Calculated properties

In the lab, Ta2O5 (Amm2) shows a band gap of 4.0 eV (powder, diffuse reflectance).
Q: What does evGW0@r²SCAN give for B-Ta2O5 (C2/c)?
A: The computed band gap is 4.89 eV.

Q: What does DFT (PBEsol) give for Ba₂LaSbO₆ (R3̄) (biaxially strained by -1% in the (0001) plane) (remark: without LO-TO splitting)?
A: The top zone-centre optical mode is 720 cm-1.

Experiment gives unstrained BaO (NaCl type, Fm-3m) a smallest direct gap of 3.98 eV (single crystal, 2 K, direct gap at X point).
Q: What does DFT (LDA) give for rock-salt baria (Fm3̄m) (under +3% shear between [001] and [110])?
A: The computed min. direct gap is 1.755 eV.

Q: What does DFT (r2SCAN) give for Pb₂ZnHgTe₄ (P2/m)?
A: The atomic volume is 30.2 Å3/atom.

Task: estimate the hybrid DFT (HSE06) result for NaAlAsH (P6₃mc).
Answer: atomic volume 18.7 Å3/atom

Task: estimate the GFN1-xTB (tight binding) result for Bi₄SSeTe₄ (R3m) (uniaxial strain ∥ [112̄0]: +2%, transverse dimensions constant).
Answer: ΔE vs. the undeformed cell 1.955 meV atom⁻¹ and uniaxial stress (tension positive) 1.311 GPa

When unstrained LuVO4 (I41/amd) is measured, the volume is 12.80 Å³/atom (298 K, diffraction).
Task: estimate the hybrid DFT (HSE06) result for scheelite-type LuVO4 (I41/a) (+0.8% biaxial strain in the (001) plane).
Answer: atomic volume 11.6 Å3/atom

Task: estimate the hybrid DFT (HSE06) result for AlGaSnBi₂ (P4₂/mmc).
Answer: N(E) within ~0.4 eV of EF 0.417 states/eV per atom